Computed values

Formula	Symmetry	Functional	Result	observed
K2(BF4)F	P21/c	r2SCAN, of the electrons alone, at long wavelengths	optical birefringence 0.008; optical index n 1.375	-
CdCl2-type CdBr2	No. 166	r2SCAN, of the electrons alone, at long wavelengths	optical birefringence 0.158; optical index n 1.957	refractive index = 1.866 (at 589 nm, least principal value)
tetragonal LiAlI4	No. 82	r2SCAN, of the electrons alone, at long wavelengths	optical birefringence 0.022; optical index n 1.856	-
RbAsS2	C2/c	r2SCAN, of the electrons alone, at long wavelengths	optical birefringence 1.026; optical index n 2.195	-
β-TeI	-	r2SCAN, of the electrons alone	optical birefringence 0.932; optical index n 3.278	-
trigonal As2Te2IBr	No. 156	r2SCAN, of the electrons alone, at long wavelengths	optical birefringence 1.164; optical index n 3.784	-
Ba2H2ICl	P4mm	r2SCAN, of the electrons alone, at long wavelengths	optical birefringence 0.027; optical index n 1.920	-
orthorhombic PbI2	No. 62	r2SCAN, of the electrons alone	optical birefringence 0.238; optical index n 2.618	PbI2 (P-3m1): refractive index = 2.7
trigonal Na2PtC2	No. 164	r2SCAN, of the electrons alone, at long wavelengths	optical birefringence 2.351; optical index n 3.074	-
trigonal Tl2MoO4	-	r2SCAN, of the electrons alone, at long wavelengths	optical birefringence 0.005; optical index n 2.100	-
vacancy-ordered double perovskite Cs2GeCl6	-	HSE06, of the electrons alone, at long wavelengths	optical birefringence 0.000; optical index n 1.610	refractive index = 1.68 (I1_1, at 589 nm)
matlockite (PbClF)	P4/nmm	r2SCAN, of the electrons alone, at long wavelengths	optical birefringence 0.124; optical index n 2.083	refractive index = 2.1 (matlockite, at 589 nm)
monoclinic ScAlSe3	No. 6	r2SCAN, of the electrons alone, at long wavelengths	optical birefringence 0.365; optical index n 2.494	-
MoP2H	R-3m	r2SCAN, of the electrons alone, at long wavelengths	optical birefringence 1.664; optical index n 3.900	-
cubic Bi(HF2)3	No. 200	HSE06, of the electrons alone, at long wavelengths	optical birefringence 0.000; optical index n 1.660	-
orthorhombic K2SnS3	No. 36	r2SCAN, of the electrons alone, at long wavelengths	optical birefringence 0.298; optical index n 1.984	-
triclinic Tl3AsTe3	No. 1	r2SCAN, of the electrons alone, at long wavelengths	optical birefringence 0.631; optical index n 3.960	-
orthorhombic Sb2S3	-	r2SCAN, of the electrons alone, at long wavelengths	optical birefringence 0.908; optical index n 3.346	size of the birefringence = 0.37 (stibnite, single crystal, at 431 nm, difference of two measured principal indices), refractive index = 3.308 (at 1550 nm, crystalline state, ellipsometry)
tetragonal BiOBr	No. 129	r2SCAN, of the electrons alone, at long wavelengths	optical birefringence 0.369; optical index n 2.457	BiOBr (layered BiOBr, P4/nmm): refractive index = 2.2 (nanostructure, at 1550 nm, in the basal plane, spectral ellipsometry)
BiF3	P63/mmc	r2SCAN, of the electrons alone, at long wavelengths	optical birefringence 0.032; optical index n 1.911	BiF3 (phase not stated): refractive index = 1.64 (at 10000 nm)
tetragonal NaInTe2	No. 140	r2SCAN, of the electrons alone, at long wavelengths	optical birefringence 0.489; optical index n 2.860	-
orthorhombic KCuThTe3	No. 63	r2SCAN, of the electrons alone, at long wavelengths	optical birefringence 0.576	-
monoclinic Bi(BF4)F2	No. 8	r2SCAN, of the electrons alone, at long wavelengths	optical birefringence 0.091; optical index n 1.556	-
trigonal Zr2N2Se	No. 164	HSE06+D3, of the electrons alone, at long wavelengths	optical birefringence 0.048; optical index n 2.963	-